{"formula": "SrV3O8", "sg": "C2/m", "xc": "r²SCAN+U", "theoretical min. direct gap [eV]": 1.07}
{"formula": "Cd1 Mg2 S3", "sg": "No. 36", "xc": "DFT-r2SCAN", "theoretical min. direct gap [eV]": 3.20}
{"formula": "ordered CdTe0.75Se0.25", "sg": "No. 121", "xc": "DFT-HSE06", "theoretical min. direct gap [eV]": 1.43, "theoretical E_gap with SO coupling [eV]": 1.17}
{"formula": "Mg1 Mo1 O6 Te1", "sg": "No. 18", "xc": "DFT-HSE06", "theoretical min. direct gap [eV]": 4.28}
{"formula": "Ga2 Te3", "sg": "No. 9", "xc": "DFT-HSE06", "theoretical min. direct gap [eV]": 1.59, "theoretical E_gap with SO coupling [eV]": 1.16, "crystal density [g cm⁻³]": 5.39, "energy relative to competing phases [meV atom⁻¹]": -2, "experiment": "Ga2 Te3 (sphalerite type, F-43m): band gap = 1.1 eV; Ga2 Te3 (sphalerite, F-43m): density = 5.75 g/cm³"}
{"formula": "Ag2 Al1 In1 Se4", "sg": "No. 82", "xc": "r²SCAN+rVV10", "theoretical min. direct gap [eV]": 1.02}
{"formula": "Ge1 In1 Te1", "sg": "No. 166", "xc": "DFT-HSE06", "theoretical min. direct gap [eV]": 0.19, "theoretical E_gap with SO coupling [eV]": 0.09, "crystal density [g cm⁻³]": 5.29, "energy relative to competing phases [meV atom⁻¹]": 38}
{"formula": "Ga2 Ge1 N4 Zn1", "sg": "No. 121", "xc": "DFT-HSE06", "theoretical min. direct gap [eV]": 2.99, "experiment": "Ga2 Ge1 N4 Zn1 (alloy, P63mc): band gap = 3.02 eV"}
{"formula": "ordered AlSb0.5As0.5", "sg": "No. 122", "xc": "r²SCAN+rVV10", "theoretical min. direct gap [eV]": 1.51}
{"formula": "K3 Nb2 S11", "sg": "No. 15", "xc": "DFT-HSE06", "theoretical min. direct gap [eV]": 2.35, "theoretical E_gap with SO coupling [eV]": 2.32}
{"formula": "beta-HfNBr", "xc": "DFT-HSE06", "theoretical min. direct gap [eV]": 3.49, "theoretical E_gap with SO coupling [eV]": 2.76}
{"formula": "Ce1 O8 Zr3", "sg": "No. 121", "xc": "DFT-HSE06", "theoretical min. direct gap [eV]": 3.90}
{"formula": "Na5 O4 Y1", "sg": "No. 71", "xc": "DFT-HSE06", "theoretical min. direct gap [eV]": 3.58}
{"formula": "Ag2HgSiO4", "sg": "Fmm2", "xc": "DFT-HSE06", "theoretical min. direct gap [eV]": 1.43, "theoretical E_gap with SO coupling [eV]": 0.99, "crystal density [g cm⁻³]": 7.22, "energy relative to competing phases [meV atom⁻¹]": 64}
{"formula": "F10 Tl4 Zn3", "sg": "No. 139", "xc": "DFT-HSE06", "theoretical min. direct gap [eV]": 4.78}
{"formula": "Ca5 O6 Zn1", "sg": "No. 12", "xc": "DFT-HSE06", "theoretical min. direct gap [eV]": 5.22}
{"formula": "Ba2 Co1 O4", "sg": "No. 62", "xc": "r²SCAN+U", "theoretical min. direct gap [eV]": 1.88}
{"formula": "O3 Sb1 Tl1", "sg": "No. 148", "xc": "DFT-HSE06", "theoretical min. direct gap [eV]": 3.53}
{"formula": "NaAlO2", "sg": "Pna21", "xc": "DFT-HSE06", "theoretical min. direct gap [eV]": 5.81}
{"formula": "CaMnCl4", "sg": "I41/a", "xc": "r²SCAN+U+rVV10", "theoretical min. direct gap [eV]": 4.94}
{"formula": "As1 Cu1 Pt1 S2", "sg": "No. 36", "xc": "DFT-HSE06", "theoretical min. direct gap [eV]": 1.09, "theoretical E_gap with SO coupling [eV]": 0.42}
{"formula": "Sb2 Te3", "sg": "No. 164", "case": "treated as non-magnetic", "xc": "r²SCAN+rVV10", "theoretical min. direct gap [eV]": 0.41}
{"formula": "Ca2VO3", "sg": "P-3m1", "xc": "r²SCAN+U+rVV10", "theoretical min. direct gap [eV]": 2.30}
{"formula": "B6 Ba6 O18 Sr1 Zr1", "sg": "No. 148", "xc": "DFT-HSE06", "theoretical min. direct gap [eV]": 5.93}
{"formula": "As1 In1 Se1 Zn1", "sg": "No. 31", "xc": "DFT-HSE06", "theoretical min. direct gap [eV]": 1.03, "theoretical E_gap with SO coupling [eV]": 0.98}
{"formula": "In3AsSe6", "sg": "P-1", "xc": "DFT-HSE06", "theoretical min. direct gap [eV]": 1.92, "theoretical E_gap with SO coupling [eV]": 1.42}
{"formula": "Fe7 Li5 O12", "sg": "No. 5", "xc": "DFT-HSE06", "theoretical min. direct gap [eV]": 1.57, "crystal density [g cm⁻³]": 4.75, "energy relative to competing phases [meV atom⁻¹]": 26}
{"formula": "Cu1 Hg1 In1 Te3", "sg": "No. 122", "xc": "DFT-HSE06", "theoretical min. direct gap [eV]": 0.59, "theoretical E_gap with SO coupling [eV]": 0.32}
{"formula": "CaMoO4", "sg": "I41/amd", "xc": "DFT-HSE06", "theoretical min. direct gap [eV]": 5.28, "experiment": "CaMoO4 (I41/a): band gap = 4.76 eV (single crystal, optical absorption edge)"}
{"formula": "HgCN5H2", "sg": "P21/c", "xc": "DFT-HSE06", "theoretical min. direct gap [eV]": 4.63, "theoretical E_gap with SO coupling [eV]": 4.47}
{"formula": "Br4 K1 Nb1 S1", "sg": "No. 5", "xc": "HSE06+D3", "theoretical min. direct gap [eV]": 2.66, "theoretical E_gap with SO coupling [eV]": 2.45, "crystal density [g cm⁻³]": 3.97, "energy relative to competing phases [meV atom⁻¹]": 69}
{"formula": "As1 Cd2 P3 Si2", "sg": "No. 5", "xc": "DFT-HSE06", "theoretical min. direct gap [eV]": 1.92, "theoretical E_gap with SO coupling [eV]": 1.91, "crystal density [g cm⁻³]": 4.26, "energy relative to competing phases [meV atom⁻¹]": 4}